First-principles data

HSE06@PBE run on ordered Ga₀.₅Al₀.₅Sb (No. 156) finished: theoretical smallest direct gap = 0.837 eV
DFT (LDA) run on PbSi₄C₅ (No. 160) finished: theoretical smallest direct gap = 1.486 eV
DFT (LDA) run on clinopyroxene magnesium metagermanate, uniaxial [001] strain of +1.2% finished: theoretical smallest direct gap = 2.628 eV [measured: unstrained MgGeO3 (Pbca): optical gap 5.68 eV (polycrystal, 295 K, diffuse reflectance)]
DFT-r2SCAN run on B1 sodium fluoride finished: theoretical smallest direct gap = 6.968 eV [measured: band gap 11.6 eV (NaCl structure)]